Within DFT-r2SCAN, GaAl2P2As (P3m1) (at 2 GPa) is found to have a volume of 20.7 Å³ per atom.
Within LMBJ, SrTiF₆ (R3̄m) is found to have a calculated E_g of 5.99 eV.
Within PET-OMAD-S (machine-learned potential), Ba4MgTe5 (R-3m) is found to have a K_0 of 34 GPa.
Within DFT-PBEsol, tetragonal Heusler FeRh₂Sb is found to have a density of states N(E) averaged over approximately E_F ± 0.2 eV of 0.810 states/eV per atom, a Fermi-surface average of v_F of 3.000 10⁵ m/s, a spin polarization around the Fermi energy of -55.76 % and a maximum site-projected spin moment of 2.871 μ_B.
Within DFT-HSE06, ZnAu₂Sn (Fm3̄m) is found to have a min. optical phonon freq. at Γ (imag. as negative) of 57.08 cm^-1.
AgSc₂Au (Fm3̄m) (using the MgSc₂Au cell parameters) was studied in DFT-HSE06, where its density of states N(E) averaged over approximately E_F ± 0.2 eV equals 0.542 states/eV per atom and its Fermi-surface average of v_F equals 6.237 10⁵ m/s.
Cs2SrMgI2Br4 (I4/mmm) was studied in DFT-HSE06, where its calculated E_g equals 4.76 eV.
SnCdS₂ (P3̄m1) (using the SnHgS₂ cell parameters) was studied in rSCAN, where its calculated E_g equals 0.00 eV.
Within DFT-HSE06, CsNaCaH₄ (I4mm) is found to have a calculated E_g of 3.87 eV.
Al3PN2 (P3m1) was studied in DFT-PBEsol, where its volume equals 13.2 Å³ per atom.
zinc-blende MgTe (+1.2% strain applied along the [110] axis) was studied in vdW-DF, where its calculated direct band gap equals 2.465 eV. Experimentally, unstrained MgTe (F-43m) has a band gap of 3.5 eV (quoted in the Experimental column of Table 1).
GaAlNP (R3m) (-0.5% biaxial strain in the (0001) plane) was studied in TM, where its volume equals 15.3 Å³ per atom.
Within PET-OMat-S (machine-learned potential), Heusler Co₂MnGa (Fm3̄m) (+4.5% strain along [111], no Poisson relaxation) is found to have a strain-induced change in total energy of 22.80 meV atom⁻¹ and a uniaxial tensile stress (negative in compression) of 12.90 GPa.
Sr2ScRuO6 (Fm-3m) was studied in HSEsol (remark: not the ground state), where its ν (Hill average) equals 0.259, its longitudinal sound velocity v_l (polycrystalline) equals 7.556 km/s, its shear sound speed (polycrystalline) equals 4.312 km/s and its Debye temperature (elastic) equals 617.8 K.
BaSrMg2Zn4Ge4 (C2/m) was studied in r2SCAN+D3(BJ)-ATM (remark: doubtful: it includes the strain energy of another functional's geometry), where its formation enthalpy equals -0.39 eV atom⁻¹.
KBaSb (P4/nmm) was studied in DFT-PBEsol (remark: without LO-TO splitting), where its top zone-centre optical mode equals 118 cm^-1.
Co2Si (Fm-3m) was studied in DFT-r2SCAN, where its volume equals 11.9 Å³ per atom. As measured, Co2Si (Pnma) has a volume of 10.89 Å³/atom (diffraction).
Within LC-ωPBE, NaSnBr₃ (Cmc2₁) (biaxial ε_∥ = +1.5%, (010) plane) is found to have a calculated E_g of 7.36 eV.
Within DFT-HSE06, La2C (P4/mmm) is found to have a density of states N(E) averaged over approximately E_F ± 0.2 eV of 0.587 states/eV per atom and a Fermi-surface average of v_F of 3.968 10⁵ m/s.
chalcopyrite InGaAs₂ was studied in DFT-r2SCAN, where its formation enthalpy equals -0.42 eV atom⁻¹.
Within DFT-PBEsol, Mg₂CdZn₂Se₅ (R3m) is found to have a min. optical phonon freq. at Γ (imag. as negative) of 24.97 cm^-1.
Within DFT-r2SCAN, V6AlGa (Pm-3) is found to have a density of states N(E) averaged over approximately E_F ± 0.2 eV of 1.735 states/eV per atom.
CsNdSe₂ (R3̄m) was studied in SevenNet-l3i5 (machine-learned potential) (remark: without LO-TO splitting), where its top zone-centre optical mode equals 145 cm^-1.
Within DFT-r2SCAN, Ag2TlInI4 (P2/m) (on the lattice of Na2TlInI4) is found to have a calculated direct band gap of 2.251 eV.
Sr₂AuP (R3m) was studied in PET-OMAD-S (machine-learned potential), where its K_0 equals 36 GPa.
Within rMS-RPBEl, V3Hg (Pm-3n) is found to have a magnetic moment of 0.56 Bohr magnetons per atom.
BaLaTe₂ (R3̄m) (biaxial ε_∥ = +1%, (0001) plane) was studied in SevenNet-0 (machine-learned potential) (remark: without LO-TO splitting), where its top zone-centre optical mode equals 96 cm^-1.
Within DFT-PBEsol, Mg₂Si₂PSb₃ (C2) is found to have a volume of 27.2 Å³ per atom.
NiW₃B₄ (Cm) was studied in r2SCAN+rVV10 (remark: doubtful: the cell and its end members may not have kept one structure), where its mixing energy relative to WB and NiB in the Cmcm structure equals 70.27 meV atom⁻¹.
Within revTPSS, W₃VC₄ (Cmm2) is found to have a formation enthalpy of -0.25 eV atom⁻¹.
Within DFT-PBEsol, LiIrBi₂O₆ (R3) (under biaxial strain of -3.6% in the (112̄0) plane, other dimensions fixed) (remark: without LO-TO splitting) is found to have a top zone-centre optical mode of 666 cm^-1.
CsN₂ (I4/mmm) was studied in DFT-HSE06, where its volume equals 26.6 Å³ per atom.